Simulation summary

Q: What does r2SCAN give for SiC (silicon carbide) in Pm, #6?
A: The DOS within ~0.4 eV of EF is 0.102 states/eV per atom.

Q: What does PBE give for the (010) ordered Ge0.5Si0.5O2 surface in Pc, #7 (7.1 Å thick layer)?
A: The EA is 4.99 eV.

Q: What does MACE-MPA-0+D3(BJ) (machine-learned potential) give for V substituting for W (site 3 of 4) in W4SSe7 in P3m1 (1 in 12)?
A: The substitutional energy is -0.23 eV.

Q: What does PBE+D3(BJ) give for neutral V_In in ordered In0.5Al0.5N in R-3m, #166 (-0.5% biaxial strain in the (0001) plane of the ordered structure, 28-atom supercell, referenced to the pure elements) (remark: doubtful: it includes the strain energy of another functional's geometry)?
A: The energy of formation is 3.27 eV.

Q: What does revPBE+D3(BJ) give for Sb substituting for Se (site 7 of 7) in BaGa4Se7 in Pc (1 in 14) (remark: doubtful)?
A: The total spin moment ms of the cell is 0.333 μ_B and the largest local spin magnetic moment μ_spin is 0.194 μ_B.

Measurements on HfO2 (phase not stated) find a band gap of 5.68 eV.
Task: estimate the HSE06 result for HfO2 (hafnium oxide) in P42/nmc, #137.
Answer: calculated maximum bandgap in the neighbourhood of the Fermi energy 6.328 eV and calculated energy gap between occupied and unoccupied states 6.328 eV

Task: estimate the r2SCAN result for P_Te (site 4 of 5) in As3SbSeTe5 in P1, #1 (1-in-15 replacement) (remark: doubtful: it includes the strain energy of another functional's geometry).
Answer: substitutional energy 0.81 eV

Experimentally, VCoSi (Pnma) has a volume of 12.23 Å³/atom (293 K, diffraction).
Task: estimate the PBEsol result for VCoSi in Pnma.
Answer: average volume per atom 11.7 Å³/atom

Task: estimate the PBEsol result for TaNbAsP in Imm2, #44.
Answer: DOS within ~0.2 eV of EF 0.152 states/eV per atom and average electron speed at the Fermi level 3.376 10⁵ m/s

Q: What does PBE give for the (100) surface of SnSiO4 in C2 (9.9 Å film)?
A: The average nearest-neighbor distance is 1.740 Å, the slab thickness between the outermost nuclei is 9.226 Å and the minimum distance between any two atoms is 1.590 Å.

Task: estimate the TPSS result for the (100) SrSnN2 surface in P4/nmm, #129 (8.0 Å thick layer).
Answer: EA 3.39 eV

Q: What does PBE give for the (100) cotunnite-type calcium hydride surface in Pnma, #62 (11.8 Å thick layer)?
A: The γ_surf is 0.54 J m-2.

Q: What does PBEsol give for a (10-10) film of WN (tungsten mononitride) (thickness of about 8 Å, with substitution of the outermost W by Ta)?
A: The workfunction is 4.33 eV.

In the lab, Fe3Se4 (C2/m) shows a saturation moment per atom of 0.0986 μB (ordered NiAs type).
Q: What does PBE give for monoclinic Fe3Se4 in C2/m?
A: The magnetic moment is 0.65 μB per atom.

Task: estimate the PBEsol result for Zn_Si in B20 manganese monosilicide (dopant: Zn, 25%).
Answer: DOS within ~0.4 eV of EF 0.792 states/eV per atom, spin polarisation in the vicinity of the Fermi level -7.91 %, total spin moment ms of the cell 5.156 μ_B and largest local spin magnetic moment μ_spin 1.374 μ_B

Task: estimate the mBJ result for C_Sn (site 1 of 4) in SnSi2 in Cm, #8 (dopant: C, 12.5%).
Answer: calculated energy gap between occupied and unoccupied states 0.057 eV

Q: What does PBE give for ordered W0.6Mo0.4 in C2/m, #12?
A: The average volume per atom is 16.0 Å³/atom.

Q: What does PET-MAD-S 1.6 (machine-learned potential) give for In2H2ClF3 in Fmmm, #69 (remark: doubtful: the cell and its end members may not have kept one structure)?
A: The excess enthalpy over a mechanical mixture of P4/mmm InHF2 and P4/mmm InHCl2 is 20.36 meV/atom.

Q: What does PET-MAD-S 1.6 (machine-learned potential) give for the (100) IrCuAl4 surface in I422, #97 (9.0 Å thick layer)?
A: The γ_surf is 1.80 J m-2.

Q: What does r2SCAN give for NaLaZr2O6 in I-42m, #121 (remark: doubtful)?
A: The average volume per atom is 13.6 Å³/atom.

Q: What does PBEsol give for the (110) tetragonal silicon disulfide surface (11.4 Å thick layer)?
A: The γ_surf is 0.70 J m-2.

Q: What does SCAN give for ordered Sn0.0625Ge0.3125Si0.625 in P1, #1 (remark: doubtful: it includes the strain energy of another functional's geometry)?
A: The formation energy per atom is 0.06 eV per atom.

Task: estimate the PBEsol result for a neutral Pt interstitial in PtPdGeSi in Pmc21 (32-atom cell).
Answer: DOS within ~0.4 eV of EF 0.272 states/eV per atom

Task: estimate the SevenNet-0 (machine-learned potential) result for Al substituting for Hg (next to 3 S and 1 Se) in Hg2Zn3S2Se3 in Cm (1 in 6).
Answer: substitutional energy -2.03 eV

In experiments on LiNbO3 (R3c), the electron affinity is 1.5 eV.
Task: estimate the HSE06@PBE result for the (11-20) ilmenite lithium niobate surface (5.2 Å thick layer).
Answer: EA 2.64 eV

Q: What does r2SCAN+D3(BJ) give for WMo2S3Se3 in Cm?
A: The formation energy per atom is -0.86 eV per atom.

Q: What does PBEsol give for P substituting for N in w-BN in P63mc (1 in 24)?
A: The lattice constant a is 2.573 Å, the cell parameter along the c axis is 4.259 Å, the doped-site bond distance d_avg, averaged over the 4 nearest neighbours is 1.788 Å and the per-atom volume change ΔV/V0 is 3.735 %.

Task: estimate the PET-OMAD-S (machine-learned potential) result for the (110) ordered Ti0.5Zr0.5N surface in P4/mmm, #123 (8.8 Å thick layer).
Answer: γ_surf 1.28 J m-2

In experiments on bulk CdS (greenockite, P63mc), the band gap is 2.4 eV.
Task: estimate the HSE06@PBE result for the (11-20) wurtzite cadmium sulfide surface in P63mc, #186 (6.3 Å thick layer).
Answer: calculated bandgap 2.86 eV

As measured, AgInTe2 (I-42d) has a smallest direct gap of 1.12 eV (300 K, absorption).
Task: estimate the HSE06@PBE result for AgInTe2 (silver indium telluride) in I-42d, #122.
Answer: calculated smallest direct gap 0.958 eV

Task: estimate the PBE result for neutral V_Zn (site 2 of 5) in ordered ZnS0.4Te0.6 in Cm, #8 (simulation box of 30 atoms).
Answer: largest local spin magnetic moment μ_spin 0.000 μ_B

Task: estimate the PBEsol result for Cl_O (site 4 of 5) in ordered W0.75Mo0.25O3 in Amm2, #38 (1-in-24 replacement).
Answer: lattice constant a 5.268 Å, unit-cell edge length b 10.54 Å and avg. dopant–NN distance 2.292 Å